Within r²SCAN, CoFeMo$_2$N$_4$ (cobalt iron molybdenum nitride) [P2$_1$/m] is found to have a magnetic moment per atom of 0.00 Bohr magnetons per atom. Within r²SCAN, ScCoSn intermetallic [Imm2] is found to have a ρ of 6.49 g cm⁻³, an energy above the convex hull of competing phases of 89 meV atom⁻¹, a cohesive energy E$_c$ of 4.38 eV per atom and a N(E$_F$) of 0.45 per eV per atom. HfFe$_2$Si$_2$ (hafnium iron silicide) [I4/mmm] was studied in r²SCAN, where its K$_0$ equals 167 GPa. AlGeSe [P$\bar{3}$m1] was studied in r2SCAN+rVV10, where its magnetic moment per atom equals 0.00 Bohr magnetons per atom. Within r²SCAN, LuIn intermetallic [Pm$\bar{3}$m] is found to have an enthalpy of formation of -0.47 eV per atom. CONBr [Cmc2$_1$] was studied in r2SCAN+rVV10, where its enthalpy of formation equals -0.07 eV per atom. Mg$_2$CdZnS$_4$ (magnesium cadmium zinc sulfide) [Pm] was studied in HSEsol, where its theoretical lowest direct bandgap equals 3.19 eV, its ρ equals 3.33 g cm⁻³ and its energy above the convex hull of competing phases equals 37 meV atom⁻¹. Within r²SCAN, CuZn$_2$AlSe$_4$ (copper zinc aluminum selenide) [I$\bar{4}$] is found to have a ρ of 5.03 g cm⁻³, an energy above the convex hull of competing phases of 2 meV atom⁻¹ and a cohesive energy E$_c$ of 3.37 eV per atom. Li2FeTeO6 [P1] was studied in r2SCAN+U, where its site magnetic moment (max.) equals 3.36 μB. La$_2$HfO$_5$ (lanthanum hafnium oxide) [C2/c] was studied in r²SCAN, where its ρ equals 7.31 g cm⁻³ and its cohesive energy E$_c$ equals 7.30 eV per atom. YNiAl2Si [Cmmm] was studied in r²SCAN, where its enthalpy of formation equals -0.57 eV per atom. BeF$_2$ (beryllium fluoride) [I$\bar{4}$] was studied in GGA-PBEsol, where its magnetic moment per atom equals 0.00 Bohr magnetons per atom. Within r²SCAN, SrMoO$_4$ (strontium molybdenum oxide) [I4$_1$/amd] is found to have a cell volume per atom of 16.8 A^3/atom. Experiment gives SrMoO4 (I41/a) a volume of 14.59 Å³/atom (diffraction). Within r²SCAN, K2CuNbSe4 [Fddd] (species: Se, start: crystal) (remark: the crystal is unstable) is found to have an energy cost of selenium loss to the elemental solid of 0.90 eV per Se atom. KNaTl$_4$S$_3$ (potassium sodium thallium sulfide) [Cm] was studied in a learned potential, on a structure that the potential relaxed and DFT didn't, where its MLIP-relaxed volume (no DFT relaxation) equals 28.25 A^3/atom, its MLIP formation energy (MLIP-relaxed structure, no DFT relaxation) equals -0.610 eV per atom and its MLIP energy above competing phases (MLIP-relaxed structure, no DFT relaxation) equals 35 meV atom⁻¹. Within r2SCAN+rVV10, RbBSe3 [P21/c] is found to have a shear modulus G of 11 GPa and an E of 27 GPa. Within r2SCAN+rVV10, Ba4Fe2S4I5 [I4/m] is found to have a K$_0$ of 31 GPa. Within r2SCAN+rVV10, NiPoI$_6$ [R3] is found to have a ρ of 5.64 g cm⁻³, an energy above the convex hull of competing phases of 7 meV atom⁻¹ and a cohesive energy E$_c$ of 2.27 eV per atom. Within GGA-PBE, AgSnTe$_2$ (silver tin telluride) [I4$_1$/amd] is found to have a cell volume per atom of 28.4 A^3/atom. HfTi$_2$O (hafnium titanium oxide) [Cmmm] was studied in r²SCAN, where its K$_0$ equals 161 GPa. Ca$_2$GeO$_4$ [Fd$\bar{3}$m] was studied in r2SCAN+U, where its cell volume per atom equals 12.9 A^3/atom. In the lab, Ca2GeO4 (Pnma) shows a volume of 14.46 Å³/atom (295 K, diffraction). ferroelectric SnPS$_3$ was studied in r²SCAN, where its magnetic moment per atom equals 0.00 Bohr magnetons per atom. Within r²SCAN, Ba$_2$ZnWO$_6$ (barium zinc tungsten oxide) [P6$_3$mc] is found to have an enthalpy of formation of -2.67 eV per atom. Fe2Mo3O8 [R3m] was studied in r2SCAN+U, where its minimum of the donor d character at the valence band edge and the acceptor d character at the conduction band edge equals 63 %.